PBEsol run on Sn3SeTe2 (P-3m1), -0.5% uniaxial strain along [0001] finished: strain energy per atom = 0.117 meV/atom, uniaxial stress σ (positive in tension) = -0.232 GPa
r2SCAN run on Ir2RhSe8 (P-1) finished: E_f = -0.4 eV/atom
BEEF-vdW run on Hf4Mn (Ibam), (001) biaxial strain, ε∥ = +1%, ε⊥ = 0 finished: density of states N(E) averaged over approximately EF ± 0.2 eV = 1.149 states/eV per atom, spin polarization around the Fermi energy = -8.93 %, largest local spin magnetic moment μ_spin = 0.924 Bohr magnetons
PBEsol run on BeCaFeO6Sr (F-43m) finished: density of states N(E) averaged over approximately EF ± 0.2 eV = 0.319 states/eV per atom, spin polarization around the Fermi energy = -92.84 %, largest local spin magnetic moment μ_spin = 2.142 Bohr magnetons
PBEsol run on Rb2I3BrF2 (I4mm) finished: hole effective mass (harmonic mean over directions) = 1.159 m_e, elastic modulus C11 = 16.92 GPa, elastic modulus C12 = 11.95 GPa, elastic modulus C13 = 6.09 GPa, elastic modulus C33 = 64.94 GPa
N12 run on UAsS (I4/mmm) finished: E_f = -1.2 eV/atom
PBEsol run on O6SbScZn2 (R3) finished: Debye characteristic temperature from elastic data = 542.8 K
r2SCAN run on IrO8Ti2W (Cmm2), at 15 gigapascals finished: mean atomic volume = 10 Å³/atom
rVV10 run on Hf2S5TaTe (P3m1), ε_biax = +0.8% in the (0001) plane finished: mean atomic volume = 23 Å³/atom
MGGAC run on Ba2Cd2AsSbF2 (P4mm) finished: electron effective mass m* = 0.25 m_e
r²SCAN+rVV10 run on tin diselenide (Pa-3) finished: mean atomic volume = 29 Å³/atom [observed: SnSe2 (P-3m1): volume = 25.64 Å³/atom (diffraction)]
PBEsol run on Ru3Cu2Co7 (P3m1), on the lattice of Ru3Al2Co7 finished: net spin moment = 0.8 μB per atom
PBEsol run on AlIr2Ta2 (P4/mbm) finished: mean atomic volume = 17 Å³/atom
LDA run on AgAl2AuO4 (P-6m2) finished: calculated band gap = 0.6 eV
RPA@r²SCAN run on CoNiSi2Ti2 (R3m) finished: E_f = -0.3 eV/atom
rMS-RPBEl run on Au2In2Sn (P-3m1) finished: mean atomic volume = 24 Å³/atom
PET-OMAD-S (machine-learned potential) run on Ge2SSe2Sn (C2), C2 ordering, 56% unlike pairs finished: mean atomic volume = 23 Å³/atom
MS2 run on NiV (P4/nmm) finished: density of states N(E) averaged over approximately EF ± 0.2 eV = 0.782 states/eV per atom, mean carrier speed at the Fermi energy = 2.926 10⁵ m/s
r2SCAN run on C2MoW (P-6m2) finished: E_f = -0.2 eV/atom
HSE06 run on FeLiSe2 (I-42d) (remark: not the ground state) finished: net spin moment = 0.8 μB per atom
HSE12 run on MnNbPd6 (P4/mmm), at 10 gigapascals finished: bulk modulus B = 228 GPa
r2SCAN run on As2HfSn2Zr (P4mm) finished: density of states N(E) averaged over approximately EF ± 0.2 eV = 0.408 states/eV per atom
PBEsol run on In3Pu (P4/mmm), (001) biaxial strain, ε∥ = +2.4%, ε⊥ = 0 (remark: not the ground state; doubtful: the result may have an error that comes from the set-up or the analysis) finished: largest local spin magnetic moment μ_spin = 5.182 Bohr magnetons
HISS run on Ca2Se3Y (P-3m1) finished: elastic modulus C33 = 105.4 GPa, elastic modulus C44 = 51.63 GPa, Poisson's ratio from the Hill-averaged bulk and shear moduli = 0.227, longitudinal acoustic velocity (polycrystalline average) = 5.118 km/s, isotropic aggregate VS = 3.040 km/s, Debye characteristic temperature from elastic data = 342.6 K